Task: estimate the r2SCAN+D3(BJ) result for monoclinic Nb₃SeO₈ in C2/m.
Answer: lowest optical phonon at the zone centre (negative if imaginary) -395.1 cm⁻¹

Task: estimate the HSE06 hybrid DFT result for tetragonal Cu₂MnI₄ in I4̄2m (cell parameters taken from Cu₂CoI₄).
Answer: net moment 0.00 μB/atom

Task: estimate the HSE06 hybrid DFT result for LuIr3B2 in P6/mmm.
Answer: calculated band gap 0.00 eV

Q: What does r2SCAN+D3(BJ) give for CaTaIr2Al in I-4m2?
A: The density of states within about 0.2 eV of the Fermi level is 0.603 states/eV per atom, the Drude plasma energy (mean over directions) is 3.696 eV, the Drude plasma energy (in the basal plane) is 3.563 eV, the Drude plasma energy (along c) is 3.949 eV, the resistivity times mean free path, ρλ (mean over directions) is 14.19 10⁻¹⁶ Ω m² and the resistivity times mean free path, ρλ (in the basal plane) is 15.13 10⁻¹⁶ Ω m².

Task: estimate the r2SCAN meta-GGA result for tetragonal Ru₂Ni in I4/mmm.
Answer: volume 12.6 Å³/atom

Q: What does r2SCAN+rVV10 give for hexagonal WNi₃ in P6₃/mmc (cell parameters taken from WIr₃)?
A: The calculated band gap is 0.00 eV.

Task: estimate the HSE06 hybrid DFT result for orthorhombic Ag₂In in Cmcm ((001) biaxial strain, ε = -1.5%) (remark: without LO-TO splitting).
Answer: top optical phonon 151 cm-1

Q: What does MACE-MPA-0+D3(BJ) (machine-learned potential) give for rhombohedral In₂Ga₅N₇ in R3m?
A: The elastic constant C44 is 49.76 GPa, the Poisson's ratio (Hill average) is 0.292, the Vickers hardness (empirical estimate) is 10.70 GPa, the longitudinal speed of sound in a polycrystal is 6.146 km/s, the transverse speed of sound in a polycrystal is 3.333 km/s and the elastic Debye temperature is 476.1 K.

Q: What does MACE-MPA-0 (machine-learned potential) give for triclinic GeB₂ZrS₃O₃ in P1?
A: The lowest optical phonon at the zone centre (negative if imaginary) is 54.30 cm⁻¹.

Q: What does HSE06 hybrid DFT give for cubic Ti₆CuPd in Pm3̄?
A: The energy of formation is -0.17 eV/atom.

Q: What does r2SCAN meta-GGA give for trigonal ZrVNb₂N₄ in P3m1?
A: The calculated band gap is 0.00 eV.

Task: estimate the HSE06 hybrid DFT result for wurtzite ZnTe in P63mc (+3% biaxial strain in the (11-20) plane).
Answer: strain normal to the (11-20) plane -1.868 %

Q: What does HSE06 hybrid DFT give for orthorhombic ZrTa₂C₃ in Immm?
A: The lowest optical phonon at the zone centre (negative if imaginary) is 125.5 cm⁻¹.

Task: estimate the r2SCAN meta-GGA result for rhombohedral ZrNb₃O₆ in R3̄ (remark: doubtful).
Answer: mean electron mass 2.47 m_e

Task: estimate the r2SCAN+D3(BJ) result for SrMg2Si2O7 in Imm2 (remark: doubtful: it includes the strain energy of another functional's geometry).
Answer: energy of formation -3.02 eV/atom

Q: What does SOGGA give for tetragonal Sr₂Mn₃As₂O₂ in I4̄m2 (cell parameters taken from Ba₂Mn₃As₂O₂)?
A: The density of states within about 0.2 eV of the Fermi level is 0.418 states/eV per atom, the spin polarisation near the Fermi level is -39.99 % and the largest spin moment on one atom is 3.902 μB.
In experiments on unstrained Sr2Mn3As2O2 (I4/mmm), the ordered moment is 3.5 μB (for Mn, 4 K, neutron powder diffraction).

Q: What does SOGGA11 give for monoclinic IrSnSe in P2₁/c?
A: The mean electron mass is 2.41 m_e.

Q: What does rVV10 give for monoclinic SrGe₂BrCl₅ in Cm (remark: doubtful)?
A: The mean electron mass is 0.72 m_e.

Task: estimate the MACE-MPA-0 (machine-learned potential) result for LaHfNi2Ge2 in P-3m1.
Answer: shear modulus (Hill average) 57.84 GPa, Young's modulus (Hill average) 147.5 GPa, elastic constant C11 220.7 GPa, elastic constant C12 80.54 GPa, elastic constant C13 56.93 GPa and elastic constant C33 168.5 GPa

Task: estimate the revTPSS result for AlLaPtAu in R3m.
Answer: volume 21.3 Å³/atom

Task: estimate the r2SCAN meta-GGA result for tetragonal Sr₄CdS₅ in I4/mmm.
Answer: density 3.946 g/cm³, mean distance to the nearest neighbour 2.872 Å, lattice constant a 4.219 Å, lattice constant c 29.47 Å and mean distance from the Cd site to its 6 nearest neighbours 2.912 Å

Q: What does HISS give for orthorhombic WTiRuNi in Pmmm?
A: The density of states within about 0.2 eV of the Fermi level is 0.632 states/eV per atom and the mean Fermi velocity is 5.341 10⁵ m/s.

Task: estimate the PET-OMAD-S+D3(BJ) (machine-learned potential) result for Pb2MgI6 in P-31m.
Answer: elastic constant C44 7.61 GPa and Poisson's ratio (Hill average) 0.319

Q: What does SCAN give for A15 Cr₃Ge?
A: The calculated band gap is 0.00 eV.
In experiments on Cr3Ge (Pm-3n), the band gap is 0 eV (A15, a metal, no gap).

Task: estimate the rVV10 result for Y3TaO7 in Cmcm (remark: doubtful: it includes the strain energy of another functional's geometry).
Answer: energy of formation -3.65 eV/atom

Q: What does DD-r2SCANH give for monoclinic Mg₂ZnCd₂S₂Te₃ in Cm?
A: The calculated band gap is 2.15 eV.

Task: estimate the DFT (PBEsol) result for monoclinic LaYAg₂Te₄ in P2₁.
Answer: longitudinal speed of sound in a polycrystal 3.216 km/s, transverse speed of sound in a polycrystal 1.702 km/s and elastic Debye temperature 182.9 K

Task: estimate the DFT-LDA result for tetragonal Ta₃WMo₂ in P4/mmm.
Answer: volume 16.1 Å³/atom

Task: estimate the r2SCAN meta-GGA result for CsPbO6I in P312.
Answer: volume 19.4 Å³/atom

Task: estimate the GW (G0W0@r2SCAN) result for Ga5In3N8 in P3m1.
Answer: calculated band gap 1.29 eV

Q: What does DFT-LDA give for hexagonal ZrAuIn in P6₃mc?
A: The energy of formation is -0.53 eV/atom.

Q: What does HSE06 hybrid DFT give for monoclinic Al₃InS₄Se₂ in Cm?
A: The calculated smallest direct gap is 3.262 eV.